Computed values

DFT (PBEsol) run on palladium nickel silicide PdNiSi4 (space group R-3m) finished: density ρ = 5.305 g cm⁻³, average nearest-neighbor distance = 2.364 Å, cell length a = 3.936 Å, lattice constant c = 19.42 Å, Pd-site bond length averaged over the 8 nearest neighbours = 2.464 Å
DFT (PBE) run on intermetallic WRe (space group Cmmm), at 16 GPa finished: density ρ = 20.64 g cm⁻³, average nearest-neighbor distance = 2.679 Å, min. NN distance for W = 2.679 Å
r2SCAN+D3(BJ) run on ZrSnS3Se (space group P3m1) finished: density ρ = 4.509 g cm⁻³, average nearest-neighbor distance = 2.593 Å, cell length a = 3.705 Å, lattice constant c = 11.93 Å, Zr-site bond length averaged over the 6 nearest neighbours = 2.571 Å
DFT (LDA) run on NiCu (space group P-6m2) finished: density ρ = 9.718 g cm⁻³, average nearest-neighbor distance = 2.440 Å, cell length a = 2.440 Å, lattice constant c = 4.052 Å, Cu-site bond length averaged over the 12 nearest neighbours = 2.454 Å
DFT (PBEsol) run on Hg2SeTe (space group R3m) finished: density ρ = 7.942 g cm⁻³, average nearest-neighbor distance = 2.716 Å, cell length a = 4.480 Å, lattice constant c = 87.72 Å, Hg-site bond length averaged over the 4 nearest neighbours = 2.745 Å
DFT (PBE) run on barium hafnium tin oxide Ba4HfSn3O12 (space group Im-3m) finished: density ρ = 7.202 g cm⁻³, average nearest-neighbor distance = 2.267 Å, cell length a = 8.379 Å, Hf-site bond length averaged over the 6 nearest neighbours = 2.090 Å
DFT (PBEsol) run on cubic perovskite SrNbO3 (space group Pm-3m), -0.75% biaxial strain in the (110) plane finished: density ρ = 5.894 g cm⁻³, average nearest-neighbor distance = 2.165 Å, minimum first-shell coordination distance d_min of O = 1.994 Å, d_max from O to its first coordination shell = 2.009 Å, ε_⊥ (normal to the (110) plane) = 0.686 %
DFT (PBEsol) run on scandium yttrium aluminum nitride ScY2AlN4 (space group P-42m) finished: density ρ = 4.269 g cm⁻³, average nearest-neighbor distance = 2.051 Å, cell length a = 4.972 Å, lattice constant c = 4.811 Å, Y-site bond length averaged over the 4 nearest neighbours = 2.231 Å
rev-vdW-DF2 run on SnMgS2 (space group P-6m2) finished: density ρ = 2.881 g cm⁻³, average nearest-neighbor distance = 2.498 Å, cell length a = 4.006 Å, lattice constant c = 17.18 Å, Mg-site bond length averaged over the 3 nearest neighbours = 2.318 Å
DFT (PBEsol) run on intermetallic CoAgCu2 (space group P2) finished: density ρ = 9.726 g cm⁻³, average nearest-neighbor distance = 2.535 Å, cell length a = 4.414 Å, b lattice parameter = 5.307 Å, lattice constant c = 4.502 Å, lattice parameter β (conventional cell) = 107.9 °
rev-vdW-DF2 run on Cd2SSe (space group Amm2) finished: density ρ = 5.939 g cm⁻³, average nearest-neighbor distance = 2.689 Å, cell length a = 3.895 Å, b lattice parameter = 3.830 Å, lattice constant c = 12.59 Å, Cd-site bond length averaged over the 5 nearest neighbours = 2.750 Å
DFT (PBEsol) run on Ge2ZrTiO6 (space group R3m) finished: density ρ = 4.836 g cm⁻³, average nearest-neighbor distance = 1.945 Å, cell length a = 5.632 Å, lattice constant c = 14.26 Å, Ge-site bond length averaged over the 3 nearest neighbours = 1.997 Å
DFT (PBE) run on AuCrS2 (space group R3m) finished: density ρ = 7.135 g cm⁻³, average nearest-neighbor distance = 2.368 Å, cell length a = 3.540 Å, lattice constant c = 20.14 Å, Au-site bond length averaged over the 5 nearest neighbours = 2.742 Å [expt.: a = 3.482, c = 21.463 Å (diffraction)]
rev-vdW-DF2 run on CdMgSe2 (space group P-6m2) finished: density ρ = 4.059 g cm⁻³, average nearest-neighbor distance = 2.566 Å, cell length a = 4.390 Å, lattice constant c = 14.45 Å, average distance from the Se site to the atoms in its nearest-neighbour shell = 2.598 Å
DFT (PBEsol) run on CdHgCu4Si2Se8 (space group Pm) finished: density ρ = 5.904 g cm⁻³, average nearest-neighbor distance = 2.369 Å, cell length a = 6.534 Å, b lattice parameter = 7.987 Å, lattice constant c = 6.765 Å, lattice parameter β (conventional cell) = 90.05 °
DFT (PBE) run on LuCu2InO4 (space group P-3m1) finished: density ρ = 6.843 g cm⁻³, average nearest-neighbor distance = 1.936 Å, cell length a = 3.416 Å, lattice constant c = 11.55 Å
DFT (PBE) run on yttrium indium aluminum nitride YIn2AlN4 (space group I4/mmm) finished: density ρ = 6.658 g cm⁻³, average nearest-neighbor distance = 2.162 Å, cell length a = 4.732 Å, lattice constant c = 8.946 Å, Al-site bond length averaged over the 2 nearest neighbours = 1.995 Å
PBE+D3(BJ) run on TiMoS2Se2 (space group P3m1) finished: density ρ = 5.329 g cm⁻³, average nearest-neighbor distance = 2.451 Å, cell length a = 3.287 Å, lattice constant c = 12.19 Å, Ti-site bond length averaged over the 6 nearest neighbours = 2.472 Å
DFT (PBEsol) run on intermetallic MnZn4 (space group Im-3m), -1% [001] uniaxial strain (remark: not the ground state) finished: density ρ = 5.837 g cm⁻³, average nearest-neighbor distance = 2.445 Å, minimum first-shell coordination distance d_min of Zn = 2.445 Å, d_max from Zn to its first coordination shell = 2.445 Å, mean transverse strain ε_trans = 0.528 %
DFT (PBE) run on barium beryllium sulfide BaBeS4 (space group P2_1/c) finished: density ρ = 3.427 g cm⁻³, average nearest-neighbor distance = 2.327 Å, cell length a = 5.911 Å, b lattice parameter = 6.090 Å, lattice constant c = 7.395 Å, lattice parameter β (conventional cell) = 91.41 °
rev-vdW-DF2 run on boron antimonide (BSb) (space group P4/nmm) finished: density ρ = 6.057 g cm⁻³, average nearest-neighbor distance = 2.207 Å, cell length a = 2.862 Å, lattice constant c = 8.872 Å, B-site bond length averaged over the 12 nearest neighbours = 2.720 Å
DFT (PBE) run on Cd3CTe (space group Pmmm) finished: density ρ = 6.768 g cm⁻³, average nearest-neighbor distance = 2.438 Å, cell length a = 3.830 Å, b lattice parameter = 4.329 Å, lattice constant c = 7.056 Å, Te-site bond length averaged over the 4 nearest neighbours = 2.929 Å
r2SCAN+D3(BJ) run on 3R-MoSSe finished: density ρ = 6.002 g cm⁻³, average nearest-neighbor distance = 2.445 Å, Mo-site bond length averaged over the 6 nearest neighbours = 2.463 Å
DFT (PBE) run on lead metastannate (PbSnO3) (space group Amm2) finished: density ρ = 8.643 g cm⁻³, average nearest-neighbor distance = 2.128 Å, cell length a = 4.130 Å, b lattice parameter = 5.868 Å, lattice constant c = 5.929 Å, Sn-site bond length averaged over the 6 nearest neighbours = 2.090 Å [expt.: PbSnO3 (phase not stated): density 8.1 g/cm³]
DFT (PBEsol) run on Ti3Cr3Al2C4 (space group P-3m1) finished: density ρ = 5.034 g cm⁻³, average nearest-neighbor distance = 2.119 Å, cell length a = 2.936 Å, lattice constant c = 17.75 Å, average distance from the Cr site to the atoms in its nearest-neighbour shell = 2.001 Å
DFT (PBEsol) run on B2 TiRu (space group Pm-3m) finished: density ρ = 8.745 g cm⁻³, average nearest-neighbor distance = 2.639 Å, cell length a = 3.047 Å, Ti-site bond length averaged over the 8 nearest neighbours = 2.639 Å [expt.: a = 3.06 Å (CsCl type)]
DFT (PBEsol) run on MoWO5 (space group Amm2) finished: density ρ = 6.522 g cm⁻³, average nearest-neighbor distance = 1.897 Å, cell length a = 3.788 Å, b lattice parameter = 3.723 Å, lattice constant c = 12.99 Å, average distance from the Mo site to the atoms in its nearest-neighbour shell = 1.888 Å
DFT (PBEsol) run on 4H-silicon carbide, starting from P63mc structure 2 finished: density ρ = 3.221 g cm⁻³, average nearest-neighbor distance = 1.885 Å, cell length a = 3.078 Å, lattice constant c = 10.08 Å, min. NN distance for Si = 1.883 Å [expt.: density 3.21 g/cm³ (mixed 4H and 6H, ceramic, sintered with 1.5 wt% C added, about 0.6 wt% O in powder), a = 3.081, c = 10.085 Å (4H)]
DFT (PBEsol) run on niobium pentoxide (Nb2O5) (space group Pbam) finished: density ρ = 3.657 g cm⁻³, average nearest-neighbor distance = 1.848 Å, cell length a = 5.639 Å, b lattice parameter = 12.08 Å, lattice constant c = 3.543 Å, min. NN distance for Nb = 1.797 Å [expt.: Nb2O5 (phase not stated): density 4.7 g/cm³]
DFT (r2SCAN) run on zirconium hafnium nitride ZrHf4N5 (space group I4/m) finished: density ρ = 12.53 g cm⁻³, average nearest-neighbor distance = 2.239 Å, cell length a = 7.157 Å, lattice constant c = 4.529 Å, Hf-site bond length averaged over the 6 nearest neighbours = 2.256 Å
DFT (PBEsol) run on BaCo2PAs (space group I4mm) finished: density ρ = 6.631 g cm⁻³, average nearest-neighbor distance = 2.430 Å, cell length a = 3.788 Å, lattice constant c = 12.60 Å, Co-site bond length averaged over the 4 nearest neighbours = 2.245 Å
DFT (PBE) run on scandium aluminum gallium nitride Sc4AlGaN6 (space group C2) finished: density ρ = 4.646 g cm⁻³, average nearest-neighbor distance = 2.164 Å, cell length a = 5.420 Å, b lattice parameter = 9.379 Å, lattice constant c = 5.385 Å, lattice parameter β (conventional cell) = 109.7 °